According to DFT (r2SCAN), W3Mo3Al2 [R32] has a phonon-limited resistivity at 300 K of 25.7 μΩ cm.
According to DFT-PBEsol, IrRu2 [I4/mmm] has a phonon-limited resistivity at 300 K of 8.0 μΩ cm.
At the DFT (r2SCAN) level, hexagonal Zr5TaC2N4 [P-6m2, No. 187] shows a phonon-limited resistivity at 300 K of 26.6 μΩ cm.
At the DFT-PBEsol level, tetragonal PtAgCu2 [P4mm, No. 99] (lattice fixed to that of NiAgCu2) (remark: doubtful) shows a phonon-limited resistivity at 300 K of 2.9 μΩ cm.
According to DFT (r2SCAN), La2GeSi [Pmc21] has a phonon-limited resistivity at 300 K of 72.6 μΩ cm.
According to DFT (r2SCAN), hexagonal Zr3Ti3CoSe2 [P-62m, No. 189] has a phonon-limited resistivity at 300 K of 66.2 μΩ cm.
According to DFT-PBEsol, Ta5MoN6 [P-62m] has a phonon-limited resistivity at 300 K of 25.7 μΩ cm.
At the DFT (r2SCAN) level, tetragonal Ni4CuAl3 [P4/mmm, No. 123] shows a phonon-limited resistivity at 300 K of 7.0 μΩ cm.
At the DFT-PBEsol level, tetragonal LaAuAl3 [I4mm, No. 107] shows a phonon-limited resistivity at 300 K of 14.3 μΩ cm.
At the DFT-PBEsol level, rhombohedral Sc2SbSe [R-3m, No. 166] shows a phonon-limited resistivity at 300 K of 32.4 μΩ cm.
At the DFT-PBEsol level, orthorhombic Zr3HfCN3 [Amm2, No. 38] shows a phonon-limited resistivity at 300 K of 13.1 μΩ cm.
At the DFT-PBEsol level, trigonal BaLaAg2Sb2 [P-3m1, No. 164] (lattice fixed to that of BaLaPd2Sb2) shows a phonon-limited resistivity at 300 K of 95.0 μΩ cm.
According to DFT-PBEsol, NiAs-type TiAs ([11-20]–[1-100] shear strain: +4.5%) has a phonon-limited resistivity at 300 K of 37.7 μΩ cm.
At the DFT (r2SCAN) level, cubic VNb3 [Fm-3m, No. 225] (lattice fixed to that of TiNb3) (remark: doubtful) shows a phonon-limited resistivity at 300 K of 38.1 μΩ cm.
At the DFT-PBEsol level, trigonal Zr5TiN6 [P-3m1, No. 164] shows a phonon-limited resistivity at 300 K of 15.4 μΩ cm.
According to DFT-PBEsol, AgAl [P42/mmc] has a phonon-limited resistivity at 300 K of 9.5 μΩ cm.
At the DFT (r2SCAN) level, tetragonal ordered LuW0.5Mo0.5 [P4mm, No. 99] shows a phonon-limited resistivity at 300 K of 23.3 μΩ cm.
At the DFT-PBEsol level, hexagonal Y3PtGa3Si2 [P-62m, No. 189] shows a phonon-limited resistivity at 300 K of 52.7 μΩ cm.
According to DFT (r2SCAN), monoclinic MoAg [P21/m, No. 11] has a phonon-limited resistivity at 300 K of 17.6 μΩ cm.
At the DFT (r2SCAN) level, orthorhombic TaZr2W2Mo [Amm2, No. 38] shows a phonon-limited resistivity at 300 K of 33.2 μΩ cm.
At the DFT (r2SCAN) level, cubic LuH2 ([001]–[110] shear strain: +1.5%) shows a phonon-limited resistivity at 300 K of 13.7 μΩ cm. As measured, unstrained LuH2 (cubic fluorite, Fm-3m) has a resistivity of 9.3 μΩ cm (295 K, four-probe resistivity).
At the DFT-PBEsol level, ThSi2-type BaGe2 [I41/amd] shows a phonon-limited resistivity at 300 K of 113.3 μΩ cm.
At the DFT-PBEsol level, TaW3 [Cmcm] shows a phonon-limited resistivity at 300 K of 4.1 μΩ cm.
At the DFT-PBEsol level, hcp Mg [P63/mmc, No. 194] (-3.6% axial strain along [11-20] at fixed cross-section) shows a phonon-limited resistivity at 300 K of 3.5 μΩ cm. Measurements on unstrained Mg (P63/mmc) find a resistivity of 4.35 μΩ cm (293 K, electrical conductivity).
At the DFT-PBEsol level, Ru3CuAl4 [P4/mmm] shows a phonon-limited resistivity at 300 K of 10.2 μΩ cm.
At the DFT (r2SCAN) level, tetragonal Cu4BP [P4/mmm, No. 123] shows a phonon-limited resistivity at 300 K of 8.4 μΩ cm.
According to DFT-PBEsol, tetragonal Mg2Sc3Ag [P4/mmm, No. 123] has a phonon-limited resistivity at 300 K of 38.4 μΩ cm.
According to DFT (r2SCAN), trigonal RuIrNiAl3 [P3m1, No. 156] (lattice fixed to that of RuCoNiAl3) has a phonon-limited resistivity at 300 K of 7.0 μΩ cm.
At the DFT (r2SCAN) level, cubic Lu3GaN [Pm-3m, No. 221] shows a phonon-limited resistivity at 300 K of 25.0 μΩ cm.
According to DFT (r2SCAN), tetragonal ScAg5Si [P4/mmm, No. 123] (lattice fixed to that of ScPt5Si) has a phonon-limited resistivity at 300 K of 12.0 μΩ cm.
According to DFT-PBEsol, SrAg5Zn [I-4m2] has a phonon-limited resistivity at 300 K of 12.8 μΩ cm.
At the DFT (r2SCAN) level, TiTaWCu [F-43m] shows a phonon-limited resistivity at 300 K of 25.9 μΩ cm.